Crystal; Symmetry; Method; Result; lab value
triclinic PS5TlZr; P-1, no. 2; r²SCAN+rVV10; "shear modulus 9.8 GPa; Young's modulus 25.2 GPa; Poisson ratio 0.28; density 4.01 g/cm³; hydrostatic bulk modulus 17.2 GPa; universal anisotropy index 1.9"; -
rhombohedral Gd2Pd6Si; R-3m, no. 166; r²SCAN; site moments (Gd) 7.04 μB; -
allabogdanite (diiron phosphide); Pnma, no. 62; r²SCAN; "log moment slope with log volume 0.36; hydrostatic bulk modulus 209 GPa"; Fe2P (P-62m): bulk modulus = 165 GPa (powder)
tetragonal Ca4SbSn; P4/mmm, no. 123; r²SCAN; "permittivity at 633 nm (ε1) 10; permittivity at 633 nm (ε2) 4.3"; -
monoclinic CrSc2Se6Tl3; C2/m, no. 12; r²SCAN+rVV10; "electrons per atom (filled shells, Tl 6s) 1.8; band centre from the valence band top (filled shells, Tl 6s) -5.52 eV; electrons per atom (filled shells, Tl 6p) 1.0; electrons per atom (filled shells, Sc 3d) 1.6; electrons per atom (filled shells, Cr 3d) 4.7; band centre from the valence band top (filled shells, Cr 3d) -2.85 eV"; -
tetragonal Cs3F10Re2S; I4/mmm, no. 139; r²SCAN; "nearest neighbours (Re–F) 1.94 Å; nearest neighbours (Re–S) 2.13 Å; nearest neighbours (Cs–F) 3.08 Å"; -
tetragonal germanium dioxide (GeO2); I-42d, no. 122; HSE; "computed least direct gap 6.05 eV; computed band gap with spin-orbit coupling 5.78 eV"; GeO2 (rutile, P42/mnm): band gap = 4.68 eV, band gap = 4.6 eV (single crystal, spectroscopic ellipsometry)
orthorhombic AgBiNa2; Cmcm, no. 63; r²SCAN+rVV10; "field gradient Vzz (Na) -0.49 ×10²¹ V/m²; field gradient's asymmetry (Na) 0.91; quadrupole coupling size (Na) 1.24 MHz; highest NQR line (Na) 0.700 MHz; field gradient Vzz (Ag) -16.3 ×10²¹ V/m²; field gradient's asymmetry (Ag) 0.43"; -